| compound | space group | system | method | remark | result | lab value |
|---|---|---|---|---|---|---|
| cesium lead bromide (CsPbBr3) | R-3c, no. 167 | +1.5% isotropic strain within the (0001) plane | DFT (r2SCAN) | - | strain-induced change in total energy 1.702 meV atom⁻¹; average in-plane normal stress (+ tensile, − compressive) 0.447 GPa | - |
| Nb-V-Al compound NbVAl | Imma, no. 74 | - | DFT (r2SCAN) | - | cell length a 4.913 Å; length of lattice vector b 5.154 Å; unit cell dimension c 7.375 Å; mass density 6.076 g/cm³; mean nearest-neighbor separation 2.650 Å; mean Nb–neighbor distance (16 nearest neighbors) 3.020 Å | - |
| In2Ga4Te3SSe2 | Cm | - | HISS | - | theoretical electronic band gap 2.1 eV | - |
| sodium palladium selenide (Na2PdSe2) | Cmc21, no. 36 | - | DFT (r2SCAN) | - | mass density 4.584 g/cm³; mean nearest-neighbor separation 2.680 Å; cell length a 3.711 Å; length of lattice vector b 10.71 Å; unit cell dimension c 11.32 Å; mean Pd–neighbor distance (4 nearest neighbors) 2.486 Å | - |
| YScCO | P63mc, no. 186 | - | hybrid DFT (HSE06) | - | average electron effective mass 0.76 m_0 | - |
| Mg3HgS4 | P-43m | -2.25% uniaxial strain along [001] | MS0 | - | theoretical electronic band gap 2.4 eV | - |
| magnesium tantalum germanide (MgTaGe) | P4/nmm, no. 129 | - | PET-OMAD-S (machine-learned potential) | - | lowest zone-centre optic mode frequency (negative when imaginary) 119.5 1/cm | - |
| La6As2Se3S | C2, no. 5 | - | PET-OMat-S (machine-learned potential) | without LO-TO splitting | maximum zone-center phonon frequency (no LO-TO splitting) 217 1/cm | - |
| Zr2WMo3 | R-3m | - | PET-OMat-S (machine-learned potential) | - | formation energy per atom -0.1 eV per atom | - |
| RbKIn2PbSn | Imm2, no. 44 | - | r2SCAN+rVV10 | - | volume 34 Å3/atom | - |
| barium tungsten aluminum oxide (Ba2WAlO6) | Fm-3m, no. 225 | - | WC | - | formation energy per atom -2.8 eV per atom | - |
| Sc2SnSiO7 | Cm, no. 8 | lattice parameters set to Sc2SnGeO7 values | DFT (r2SCAN) | - | static k value 11 | - |
| magnesium tin selenide (MgSnSe3) | R-3, no. 148 | - | PET-OMat-S (machine-learned potential) | - | lowest zone-centre optic mode frequency (negative when imaginary) 58.45 1/cm | - |
| zinc cadmium telluride (Zn2Cd3Te5) | I-4m2, no. 119 | - | vdW-DF2 | - | volume 37 Å3/atom | - |
| nickel rhenium oxide (NiRe2O8) | P-3m1, no. 164 | ε_biax = +3% in the (0001) plane, all other strains zero | r2SCAN+rVV10 | - | mean nearest-neighbor separation 1.754 Å; distance from nickel to the closest atom in its first coordination shell 2.032 Å; longest center-to-vertex distance in the Ni coordination polyhedron 2.032 Å | - |
| HfZrSn2S8 | C2/m | - | DFT (r2SCAN) | - | volume 24 Å3/atom | - |
| BeZn4SeTe4 | Imm2, no. 44 | +1% isotropic strain within the (100) plane | TASK | - | theoretical direct band gap 2.635 eV | - |
| Ag2Cu3 | C2/m | - | MACE-MPA-0 (machine-learned potential) | - | volume 15 Å3/atom | - |
| YCo3B2 | P6/mmm | at 10 GPa | PET-OMat-S (machine-learned potential) | - | volume 10 Å3/atom | YCo3B2 (P6/mmm) at ambient pressure: volume 11.11 Å³/atom (diffraction) |
| MgSnPBi | I212121, no. 24 | - | DFT (r2SCAN) | - | volume 30 Å3/atom | - |
| Pb4CdS3Se2 | I4mm, no. 107 | +1.5% isotropic strain within the (110) plane | DFT (PBEsol) | without LO-TO splitting | maximum zone-center phonon frequency (no LO-TO splitting) 203 1/cm | - |
| half-Heusler TiPtGe | - | -0.8% isotropic strain within the (001) plane | AM05 | - | volume 17 Å3/atom | - |
| HfNb2Mn | Immm | - | DFT (PBEsol) | - | volume 16 Å3/atom | - |
| Mn-Au compound MnAu4 | I4/m, no. 87 | - | WC | - | density of states within about 0.2 eV of the Fermi energy 0.324 states/eV per atom; spin polarization ratio near the Fermi energy -7.00 %; maximum site-projected spin moment 4.048 Bohr magnetons | ordered moment 4.15 μB (for Mn, ordered alloy) |